formula & symmetry & method & remark & result & expt. \\
\hline
MnGeTeO6 & P42nm & r2SCAN & - & largest site-resolved magnetic moment 3.95 μB; spontaneous magnetization 0.00 T; abs((N_↑ − N_↓)/(N_↑ + N_↓)) at E$_F$ 0.0 %; magnetic energy difference ΔE = E$_{other}$ − E$_{FM}$ (lowest-energy other order) -18 meV per magnetic atom & - \\
MnGeO3 & Pm-3m & r2SCAN & - & largest site-resolved magnetic moment 4.57 μB; spontaneous magnetization 0.00 T; magnetic energy difference ΔE = E$_{other}$ − E$_{FM}$ (lowest-energy other order) -19 meV per magnetic atom & MnGeO3 (orthopyroxene (enstatite type), Pbca): ordered moment = 4.04 μB (for Mn, 4.2 K, second Mn sublattice, neutron diffraction) \\
Fe$_2$CoSi (iron cobalt silicide) & P-43m & r2SCAN & - & largest site-resolved magnetic moment 2.81 μB; spontaneous magnetization 1.52 T; abs((N_↑ − N_↓)/(N_↑ + N_↓)) at E$_F$ 4 %; magnetic energy difference ΔE = E$_{other}$ − E$_{FM}$ (lowest-energy other order) 204 meV per magnetic atom & Fe2CoSi (F-43m): saturation moment per atom = 1.3 μB (polycrystal, 1.8 K, SQUID magnetometry) \\
Mn$_5$Ti$_3$O$_{12}$ (manganese titanium oxide) & P1 & r²SCAN+U & - & largest site-resolved magnetic moment 4.15 μB; spontaneous magnetization 0.00 T; magnetic energy difference ΔE = E$_{other}$ − E$_{FM}$ (lowest-energy other order) -18 meV per magnetic atom & - \\
ScMn6Ga2Ge4 & P6/mmm & PBE & - & largest site-resolved magnetic moment 1.94 μB; spontaneous magnetization 0.68 T; abs((N_↑ − N_↓)/(N_↑ + N_↓)) at E$_F$ 37 %; magnetic energy difference ΔE = E$_{other}$ − E$_{FM}$ (lowest-energy other order) 30 meV per magnetic atom & - \\
MgCoSi (magnesium cobalt silicide) & Imma & r2SCAN & - & largest site-resolved magnetic moment 0.88 μB; spontaneous magnetization 0.24 T; abs((N_↑ − N_↓)/(N_↑ + N_↓)) at E$_F$ 42 %; magnetic energy difference ΔE = E$_{other}$ − E$_{FM}$ (lowest-energy other order) 13.5 meV per magnetic atom & - \\
W4CrSi2B & I4/mcm & r2SCAN & - & largest site-resolved magnetic moment 1.30 μB; spontaneous magnetization 0.00 T; abs((N_↑ − N_↓)/(N_↑ + N_↓)) at E$_F$ 0.0 %; magnetic energy difference ΔE = E$_{other}$ − E$_{FM}$ (lowest-energy other order) -25 meV per magnetic atom & - \\
AgMn$_2$F$_6$ (silver manganese fluoride) & R3 & r²SCAN+U & - & largest site-resolved magnetic moment 4.26 μB; spontaneous magnetization 0.00 T; magnetic energy difference ΔE = E$_{other}$ − E$_{FM}$ (lowest-energy other order) -3 meV per magnetic atom & - \\
NaBiCu$_2$O$_4$ (sodium bismuth copper oxide) & P4/mmm & r²SCAN+rVV10 & - & largest site-resolved magnetic moment 0.48 μB; spontaneous magnetization 0.00 T; magnetic energy difference ΔE = E$_{other}$ − E$_{FM}$ (lowest-energy other order) -40 meV per magnetic atom & - \\
Cs$_7$Na$_5$Ce$_4$F$_{24}$ (cesium sodium cerium fluoride) & R3m & r²SCAN+U & the magnetic order is undecided & largest site-resolved magnetic moment 0.93 μB; spontaneous magnetization 0.06 T; magnetic energy difference ΔE = E$_{other}$ − E$_{FM}$ (lowest-energy other order) 0.0 meV per magnetic atom & - \\
NaMnB$_2$O$_5$ & P-1 & r²SCAN+U & - & largest site-resolved magnetic moment 3.34 μB; spontaneous magnetization 0.50 T; magnetic energy difference ΔE = E$_{other}$ − E$_{FM}$ (lowest-energy other order) 1 meV per magnetic atom & - \\
K2CuCoO4 & I-4 & r2SCAN & - & largest site-resolved magnetic moment 2.82 μB; spontaneous magnetization 0.40 T; magnetic energy difference ΔE = E$_{other}$ − E$_{FM}$ (lowest-energy other order) 66 meV per magnetic atom & - \\
Cs$_2$LiCr$_3$F$_{10}$ (cesium lithium chromium fluoride) & P-1 & r²SCAN+U & the magnetic order is undecided & largest site-resolved magnetic moment 3.08 μB; spontaneous magnetization 0.51 T; magnetic energy difference ΔE = E$_{other}$ − E$_{FM}$ (lowest-energy other order) 0.1 meV per magnetic atom & - \\
Cs$_2$ReI$_6$ (cesium rhenium iodide) & Fm-3m & r²SCAN+rVV10 & - & largest site-resolved magnetic moment 2.12 μB; spontaneous magnetization 0.00 T; magnetic energy difference ΔE = E$_{other}$ − E$_{FM}$ (lowest-energy other order) -16 meV per magnetic atom & - \\
FeCo$_4$Ge$_3$ (iron cobalt germanide) & Im-3m & r2SCAN & - & largest site-resolved magnetic moment 3.10 μB; spontaneous magnetization 0.99 T; abs((N_↑ − N_↓)/(N_↑ + N_↓)) at E$_F$ 100 %; magnetic energy difference ΔE = E$_{other}$ − E$_{FM}$ (lowest-energy other order) 167.8 meV per magnetic atom & - \\
Ti2SeS2 & Immm & r2SCAN & the magnetic order is undecided & largest site-resolved magnetic moment 0.24 μB; spontaneous magnetization 0.00 T; abs((N_↑ − N_↓)/(N_↑ + N_↓)) at E$_F$ 0.0 %; magnetic energy difference ΔE = E$_{other}$ − E$_{FM}$ (lowest-energy other order) -2 meV per magnetic atom & - \\